Simulation summary

r²SCAN+rVV10 gives C2H8CaO6P2 (C2/c, #15) (remark: without LO-TO splitting) a top zone-centre optical mode of 3144 1/cm.
r²SCAN+rVV10 gives CdSn2F6·6H2O (P-1) (remark: without LO-TO splitting) a top zone-centre optical mode of 3479 1/cm.
r²SCAN+rVV10 gives BiIn2Se4 (Imma, #74) (remark: without LO-TO splitting) a top zone-centre optical mode of 187 1/cm.
r²SCAN+rVV10 predicts that IO3 (P-1, #2) (remark: without LO-TO splitting) has a top zone-centre optical mode of 908 1/cm.
r²SCAN gives Sr2PdTiO6 (I4/m, #87) (remark: has imaginary modes; without LO-TO splitting) a top zone-centre optical mode of 785 1/cm.
r²SCAN+rVV10 predicts that Ga2Te2S (Imm2) (remark: without LO-TO splitting) has a top zone-centre optical mode of 372 1/cm.
r²SCAN+rVV10 gives (O2)SnF5 (C2, #5) (remark: without LO-TO splitting) a top zone-centre optical mode of 1799 1/cm.
r²SCAN gives HfCrSi (Pnma, #62) (remark: without LO-TO splitting) a top zone-centre optical mode of 392 1/cm.
In the lab, MnPS3 (monoclinic layered, C2/m) shows a highest zone-centre phonon of 581 cm⁻¹ (single crystal, 300 K, Raman scattering). r²SCAN+rVV10 gives MnPS3 (P-31m) (remark: without LO-TO splitting) a top zone-centre optical mode of 569 1/cm.
r²SCAN predicts that BaCuTeO6 (P312, #149) (remark: without LO-TO splitting) has a top zone-centre optical mode of 684 1/cm.
r²SCAN gives Na4SnO4 (P-1) (remark: without LO-TO splitting) a top zone-centre optical mode of 672 1/cm.
r²SCAN+U predicts that Sr4Ca3MnO8 (R-3m, #166) (remark: without LO-TO splitting) has a top zone-centre optical mode of 469 1/cm.
r²SCAN gives CaLaCuSe2S (Cmcm, #63) (remark: has imaginary modes; without LO-TO splitting) a top zone-centre optical mode of 264 1/cm.
r²SCAN gives τ-V2Co21B6 (remark: without LO-TO splitting) a top zone-centre optical mode of 593 1/cm.
r²SCAN gives Gd3Y13O24 (P1) (remark: without LO-TO splitting) a top zone-centre optical mode of 587 1/cm.
r²SCAN+U predicts that TiSnNbO6 (P-31c, #163) (remark: without LO-TO splitting) has a top zone-centre optical mode of 635 1/cm.